Calculated properties

Calculations on Li3As [Fm-3m] with r2SCAN+D3(BJ) yield a shear modulus (Hill average) of 38.75 GPa, a Young's modulus (Hill average) of 89.62 GPa, an elastic constant C11 of 66.59 GPa, an elastic constant C12 of 31.89 GPa and an elastic constant C44 of 65.81 GPa.
Calculations on HgSb4 [P2_1/c] with SCAN yield a calculated band gap of 0.29 eV.
Calculations on CoAgAl2 [P4/mmm] (+2% uniaxial strain along [001]) with r²SCAN yield a volume of 13.9 Å³/atom.
As measured, SnTe (Fm-3m) has a volume of 31.55 Å³/atom (diffraction). Calculations on cubic SnTe with rev-vdW-DF2 yield a volume of 32.5 Å³/atom.
With HSE, we obtain for InGaPAs [P3m1] ((0001) biaxial strain, ε = -1.2%) a calculated band gap of 0.72 eV.
As measured, Ni (Fm-3m) has an ordered moment of 0.62 μB (for Ni, neutron scattering), a plasma energy of 4.9 eV and a product of resistivity and mean free path of 18.3 10⁻¹⁶ Ω m² (film, 295 K, by Fuchs' model, Fuchs-Sondheimer fit of resistivity against thickness). Calculations on Ni [Fm-3m] (spins ferromagnetic) with RPBE yield a density of states within about 0.4 eV of the Fermi level of 1.570 states/eV per atom, a spin polarisation near the Fermi level of -70.16 %, a largest spin moment on one atom of 0.652 μB, a Drude plasma energy (mean over directions) of 6.871 eV and a resistivity times mean free path, ρλ (mean over directions) of 4.322 10⁻¹⁶ Ω m².
With r²SCAN, we obtain for Ag2CuSn3 [P63/mmc] a volume of 21.6 Å³/atom.
With r2SCAN+rVV10, we obtain for ZrMoN2 [P-3m1] (+1% biaxial strain in the (11-20) plane) a density of states within about 0.2 eV of the Fermi level of 0.301 states/eV per atom.